DFT results

With GGA-PBEsol, we obtain for Hf2N2S in Immm a cell length a of 3.492 Å, a cell parameter along the b axis of 4.123 Å, a c-axis lattice parameter of 11.37 Å, a ρ of 8.459 g/cm^3 and an average nearest-neighbor distance ⟨d_NN⟩ of 2.221 Å.
Calculations on InAlMo2O8 in P-3m1 (+0.5% (0001) biaxial strain) with r²SCAN yield a cell length a of 5.601 Å, a c-axis lattice parameter of 7.173 Å, a ρ of 3.933 g/cm^3, an average nearest-neighbor distance ⟨d_NN⟩ of 1.865 Å, a shortest O nearest-neighbour distance of 1.721 Å and a longest O bond length in the first coordination shell of 1.893 Å.
With r²SCAN, we obtain for K3SbTe3 in R3m a cell length a of 11.66 Å, a c-axis lattice parameter of 7.151 Å, a ρ of 3.679 g/cm^3 and an average nearest-neighbor distance ⟨d_NN⟩ of 3.112 Å.
Calculations on gamma-magnesium orthogermanate with GGA-PBEsol yield a cell length a of 8.260 Å, a ρ of 4.366 g/cm^3, an average nearest-neighbor distance ⟨d_NN⟩ of 1.868 Å, a shortest Mg nearest-neighbour distance of 2.064 Å and a longest Mg bond length in the first coordination shell of 2.064 Å. When it is measured, a = 8.255 Å (spinel) and the density is 4.389 g/cm³ (spinel, single crystal, 298 K).
Calculations on β-Y2NCl3 with r²SCAN yield a cell length a of 15.83 Å, a cell parameter along the b axis of 3.828 Å, a c-axis lattice parameter of 10.55 Å, a ρ of 3.588 g/cm^3, an average nearest-neighbor distance ⟨d_NN⟩ of 2.503 Å and a β angle of the conventional unit cell of 120.3 °.
With HSE06+D3, we obtain for sulfur(VI) fluoride (SF6) in Im-3m (P = 8 GPa) a cell length a of 5.328 Å, a ρ of 3.206 g/cm^3 and an average nearest-neighbor distance ⟨d_NN⟩ of 1.549 Å. Experiment gives SF6 (phase not stated) at ambient pressure a density of 2.51 g/cm³ (solid).
With r²SCAN, we obtain for ScAgS2 in C2 a cell length a of 6.456 Å, a cell parameter along the b axis of 3.789 Å, a c-axis lattice parameter of 6.536 Å, a ρ of 4.549 g/cm^3, an average nearest-neighbor distance ⟨d_NN⟩ of 2.586 Å and a β angle of the conventional unit cell of 97.88 °.
With r²SCAN, we obtain for CuInGeS4 in I-4 a cell length a of 5.574 Å, a c-axis lattice parameter of 10.09 Å, a ρ of 4.017 g/cm^3, an average nearest-neighbor distance ⟨d_NN⟩ of 2.279 Å, a shortest S nearest-neighbour distance of 2.233 Å and a longest S bond length in the first coordination shell of 2.488 Å. Experiment gives CuInGeS4 (tetragonal) a density of 4.09 g/cm³ (calculated from lattice parameters, X-ray).
Calculations on Sr4SnTe5 in I4/mmm with r²SCAN yield a cell length a of 4.697 Å, a c-axis lattice parameter of 33.32 Å, a ρ of 5.002 g/cm^3 and an average nearest-neighbor distance ⟨d_NN⟩ of 3.295 Å.
With r²SCAN, we obtain for Si3Ge2Sn in I-4m2 (-3.6% uniaxial strain along [001]) a cell length a of 4.062 Å, a c-axis lattice parameter of 16.53 Å, a ρ of 4.241 g/cm^3, an average nearest-neighbor distance ⟨d_NN⟩ of 2.426 Å, a shortest Sn nearest-neighbour distance of 2.572 Å and a longest Sn bond length in the first coordination shell of 2.572 Å.
With HSE, we obtain for Mg2CdHg4S7 in R3m a cell length a of 4.139 Å, a c-axis lattice parameter of 70.62 Å, a ρ of 5.649 g/cm^3, an average nearest-neighbor distance ⟨d_NN⟩ of 2.513 Å, a shortest Cd nearest-neighbour distance of 2.541 Å and a longest Cd bond length in the first coordination shell of 2.555 Å.
Calculations on SbScSe2Te in Cm with r2SCAN+D3(BJ) yield a cell length a of 19.66 Å, a cell parameter along the b axis of 3.965 Å, a c-axis lattice parameter of 7.188 Å, a ρ of 5.385 g/cm^3, an average nearest-neighbor distance ⟨d_NN⟩ of 2.720 Å and a β angle of the conventional unit cell of 95.57 °.
Calculations on Al3P2As in I-4m2 (+1% biaxial strain in the (001) plane) with r²SCAN yield a cell length a of 3.957 Å, a c-axis lattice parameter of 16.45 Å, a ρ of 2.809 g/cm^3, an average nearest-neighbor distance ⟨d_NN⟩ of 2.398 Å, a shortest As nearest-neighbour distance of 2.444 Å and a longest As bond length in the first coordination shell of 2.444 Å.
Calculations on Rb3TlCl4 in I4/mmm with r²SCAN yield a cell length a of 6.563 Å, a c-axis lattice parameter of 13.12 Å, a ρ of 3.540 g/cm^3, an average nearest-neighbor distance ⟨d_NN⟩ of 3.264 Å, a shortest Tl nearest-neighbour distance of 3.234 Å and a longest Tl bond length in the first coordination shell of 3.281 Å.
With r²SCAN, we obtain for V2Ru3Zn in P4/mmm (remark: doubtful: the k-mesh, or the interpolation on it, may be too coarse) a cell length a of 2.991 Å and a c-axis lattice parameter of 8.963 Å.
Calculations on Mn3Ru in Pm-3m with r²SCAN (remark: doubtful) yield a cell length a of 3.563 Å.
Calculations on TaPd2 in Immm (-1.5% axial strain in the [001] direction) with r²SCAN yield a cell length a of 2.872 Å, a cell parameter along the b axis of 3.880 Å, a c-axis lattice parameter of 8.316 Å, a ρ of 14.11 g/cm^3, an average nearest-neighbor distance ⟨d_NN⟩ of 2.766 Å and a shortest Ta nearest-neighbour distance of 2.778 Å. Experimentally, TaPd2 (Immm) has a = 2.896, b = 3.79, c = 8.397 Å (diffraction, on the paper's own axes).
Calculations on AuAg in Pmmn with r²SCAN yield a cell length a of 2.927 Å, a cell parameter along the b axis of 4.782 Å, a c-axis lattice parameter of 4.989 Å, a ρ of 14.50 g/cm^3 and an average nearest-neighbor distance ⟨d_NN⟩ of 2.886 Å.
Calculations on Rb2Li2TeSe in Imma with r²SCAN yield a cell length a of 6.773 Å, a cell parameter along the b axis of 6.813 Å, a c-axis lattice parameter of 15.46 Å, a ρ of 3.643 g/cm^3, an average nearest-neighbor distance ⟨d_NN⟩ of 2.994 Å and a shortest Te nearest-neighbour distance of 2.894 Å.
Calculations on V4CrMn in P4/mmm with r²SCAN yield a cell length a of 2.890 Å, a c-axis lattice parameter of 8.851 Å, a ρ of 6.980 g/cm^3 and an average nearest-neighbor distance ⟨d_NN⟩ of 2.485 Å.
With r²SCAN, we obtain for lithium tetrathiophosphate (Li3PS4) in P-43m a cell length a of 5.966 Å, a ρ of 1.407 g/cm^3 and an average nearest-neighbor distance ⟨d_NN⟩ of 2.200 Å.
Calculations on Ga4SnSb2Se in I-42m with r²SCAN yield a cell length a of 6.060 Å, a c-axis lattice parameter of 12.15 Å, a ρ of 5.361 g/cm^3 and an average nearest-neighbor distance ⟨d_NN⟩ of 2.609 Å.
With r²SCAN, we obtain for ordered Hg0.5Zn0.5Te in Pmc21 a cell length a of 4.457 Å, a cell parameter along the b axis of 7.755 Å, a c-axis lattice parameter of 7.368 Å, a ρ of 6.796 g/cm^3 and an average nearest-neighbor distance ⟨d_NN⟩ of 2.696 Å.
With r²SCAN, we obtain for BaSr3SbBr5 in Imm2 (-2.4% (010) biaxial strain) a cell length a of 4.668 Å, a cell parameter along the b axis of 8.821 Å, a c-axis lattice parameter of 17.74 Å, a ρ of 4.188 g/cm^3, an average nearest-neighbor distance ⟨d_NN⟩ of 3.114 Å and a shortest Sb nearest-neighbour distance of 3.214 Å.
With r²SCAN, we obtain for Zr4CuRh in P4/mmm a cell length a of 3.268 Å, a c-axis lattice parameter of 10.89 Å, a ρ of 7.584 g/cm^3, an average nearest-neighbor distance ⟨d_NN⟩ of 2.856 Å and a mean Cu–neighbor distance (8 nearest neighbors) of 2.873 Å.
Calculations on Cu2ZnBr4 in P-42m with HSE yield a cell length a of 5.762 Å, a c-axis lattice parameter of 5.561 Å, a ρ of 4.606 g/cm^3 and an average nearest-neighbor distance ⟨d_NN⟩ of 2.453 Å.
Calculations on ordered Si0.25Ge0.75O2 in P-4 (-2.4% (001) biaxial strain) with HSE yield a cell length a of 4.938 Å, a c-axis lattice parameter of 7.685 Å, a ρ of 3.314 g/cm^3, an average nearest-neighbor distance ⟨d_NN⟩ of 1.688 Å, a shortest Si nearest-neighbour distance of 1.621 Å and a longest Si bond length in the first coordination shell of 1.621 Å.
Calculations on CuCdGaS3 in Cm (+1.5% (001) biaxial strain) with r²SCAN yield a cell length a of 13.05 Å, a cell parameter along the b axis of 3.906 Å, a c-axis lattice parameter of 5.457 Å, a ρ of 4.520 g/cm^3, an average nearest-neighbor distance ⟨d_NN⟩ of 2.323 Å and a shortest Ga nearest-neighbour distance of 2.249 Å.
Calculations on AgTeF6 in Fm-3m (+2.4% (111) biaxial strain) with r²SCAN yield a cell length a of 8.624 Å, a ρ of 3.630 g/cm^3, an average nearest-neighbor distance ⟨d_NN⟩ of 2.030 Å, a shortest F nearest-neighbour distance of 1.987 Å, a longest F bond length in the first coordination shell of 1.987 Å and an out-of-plane strain ε_⊥ for the (111) orientation of -4.217 %.
With r²SCAN, we obtain for Sc4PSe3 in Pm-3m (+1% (111) biaxial strain) a cell length a of 5.439 Å, a ρ of 4.622 g/cm^3, an average nearest-neighbor distance ⟨d_NN⟩ of 2.719 Å, a shortest Se nearest-neighbour distance of 2.719 Å, a longest Se bond length in the first coordination shell of 2.719 Å and an out-of-plane strain ε_⊥ for the (111) orientation of -0.881 %.
Calculations on Si3C in P3m1 with r²SCAN yield a cell length a of 3.403 Å, a c-axis lattice parameter of 5.871 Å, a ρ of 2.716 g/cm^3, an average nearest-neighbor distance ⟨d_NN⟩ of 2.027 Å, a shortest Si nearest-neighbour distance of 1.918 Å and a longest Si bond length in the first coordination shell of 2.349 Å.
With r2SCAN+D3(BJ), we obtain for Bi2S2Se in C2/m a cell length a of 7.038 Å, a cell parameter along the b axis of 4.063 Å, a c-axis lattice parameter of 9.765 Å, a ρ of 6.874 g/cm^3, an average nearest-neighbor distance ⟨d_NN⟩ of 2.798 Å and a mean Bi–neighbor distance (6 nearest neighbors) of 2.898 Å.